Computed values

Y4AlN5 [I4/mmm] | DFT-PBEsol (remark: without LO-TO splitting) | highest zone-center phonon frequency 782 cm-1
AgSc2S4 [#139] | PET-OMat-S (machine-learned potential) (remark: without LO-TO splitting) | highest zone-center phonon frequency 395 cm-1
Ca4BiAs [#107] | PET-OMAD-S (machine-learned potential) (remark: without LO-TO splitting) | highest zone-center phonon frequency 228 cm-1
SnSi3Ge4 [#121], applied [001]–[110] shear of +2.4% | DFT-PBEsol (remark: without LO-TO splitting) | highest zone-center phonon frequency 402 cm-1
TiTaAl2 [#47], P = 6 GPa | EAM (force field) (remark: doubtful: it relaxed to a cell whose proportions differ from the given one's by over 8%; without LO-TO splitting) | highest zone-center phonon frequency 298 cm-1
Sc2CS [#160] | DFT-PBE (remark: without LO-TO splitting) | highest zone-center phonon frequency 650 cm-1
wurtzite InP [#186] | GFN1-xTB (tight binding) (remark: without LO-TO splitting) | highest zone-center phonon frequency 336 cm-1; vs experiment: InP (zinc blende, F-43m): highest zone-centre phonon = 305 cm⁻¹ (single crystal, 300 K, Raman scattering)
3C-SiC [#216], biaxially strained by +1.5% in the (001) plane | GFN1-xTB (tight binding) (remark: without LO-TO splitting) | highest zone-center phonon frequency 669 cm-1; vs experiment: unstrained SiC (3C (zinc blende), F-43m): highest zone-centre phonon = 797.5 cm⁻¹ (292 K, FTIR reflectance)
K2SrCdSb2 [#26] | DFT (r2SCAN) (remark: without LO-TO splitting) | highest zone-center phonon frequency 153 cm-1
W2MoSi6 [#21], biaxially strained by -0.75% in the (001) plane | MACE-MPA-0 (machine-learned potential) (remark: without LO-TO splitting) | highest zone-center phonon frequency 429 cm-1
CoNiAu2Sn4 [#12] | SevenNet-l3i5 (machine-learned potential) (remark: without LO-TO splitting) | highest zone-center phonon frequency 199 cm-1
CdHg3STe3 [Pmm2], +2.25% uniaxial strain along [100] | DFT (r2SCAN) (remark: without LO-TO splitting) | highest zone-center phonon frequency 229 cm-1
TiCuAl4 [Cmme] | PET-MAD-S 1.6 (machine-learned potential) (remark: without LO-TO splitting) | highest zone-center phonon frequency 367 cm-1
ScVMo2 [P2/m], +3% biaxial strain in the (010) plane | PET-MAD-S 1.6 (machine-learned potential) (remark: without LO-TO splitting) | highest zone-center phonon frequency 287 cm-1
PbGeC2 [P-4m2] | DFT-PBE (remark: without LO-TO splitting) | highest zone-center phonon frequency 615 cm-1
LiAlPb2O6 [#25] | SevenNet-0 (machine-learned potential) (remark: without LO-TO splitting) | highest zone-center phonon frequency 815 cm-1
beta-LiPb [#221] | DFT-PBE (remark: without LO-TO splitting) | highest zone-center phonon frequency 242 cm-1
EuNaInHg [#129] | PET-OMat-S (machine-learned potential) (remark: without LO-TO splitting) | highest zone-center phonon frequency 152 cm-1
Bi2Sb2S3Se3 [#160] | PET-OMat-S+D3(BJ) (machine-learned potential) (remark: without LO-TO splitting) | highest zone-center phonon frequency 263 cm-1
cubic RbCdF3 [Pm-3m] | DFT (r2SCAN) (remark: without LO-TO splitting) | highest zone-center phonon frequency 421 cm-1
GaAlN2 [#160], biaxially strained by +3% in the (0001) plane | PW91 (remark: without LO-TO splitting) | highest zone-center phonon frequency 687 cm-1
Nb2TiMoO8 [#8] | PET-OMat-S (machine-learned potential) (remark: not the ground state; without LO-TO splitting) | highest zone-center phonon frequency 816 cm-1
AlIn3P4 [#215] | DFT (r2SCAN) (remark: without LO-TO splitting) | highest zone-center phonon frequency 394 cm-1
α-Sc, P = 3 GPa | DFT-PBE (remark: without LO-TO splitting) | highest zone-center phonon frequency 247 cm-1; vs experiment: Sc (P63/mmc) at ambient pressure: highest zone-centre phonon = 230.5 cm⁻¹ (inelastic neutron scattering)
AgGaSeTe [#123] | MACE-MPA-0 (machine-learned potential) (remark: without LO-TO splitting) | highest zone-center phonon frequency 131 cm-1
wurtzite ZnO, ε_[0001] = -0.5%, uniaxial | DFT-PBE (remark: without LO-TO splitting) | highest zone-center phonon frequency 512 cm-1; vs experiment: ZnO (P63mc): highest zone-centre phonon = 552 cm⁻¹ (the silent B1 mode, at 10 K, by inelastic neutron scattering, on a single crystal)
MgSiO3 [#12], ε_[010] = +0.75%, uniaxial | rigid-ion Morse (force field) (remark: without LO-TO splitting) | highest zone-center phonon frequency 922 cm-1; vs experiment: unstrained MgSiO3 (R-3): highest zone-centre phonon = 802 cm⁻¹ (powder, 293 K, Raman spectroscopy)
PbH2 [#136], P = 16 GPa | DFT-PBEsol (remark: without LO-TO splitting) | highest zone-center phonon frequency 1401 cm-1
Au2Se3 [Fdd2] | SevenNet-l3i5 (machine-learned potential) (remark: without LO-TO splitting) | highest zone-center phonon frequency 206 cm-1
SiS2 [P3121] | DFT (LDA) (remark: without LO-TO splitting) | highest zone-center phonon frequency 546 cm-1; vs experiment: SiS2 (bulk chain structure of edge-sharing tetrahedra, Ibam): highest zone-centre phonon = 630 cm⁻¹ (Raman)
Sc2InYN4 [#123] | DFT-PBEsol (remark: without LO-TO splitting) | highest zone-center phonon frequency 622 cm-1
L10 PtNi [P4/mmm], at 8 GPa | AM05 (remark: without LO-TO splitting) | highest zone-center phonon frequency 265 cm-1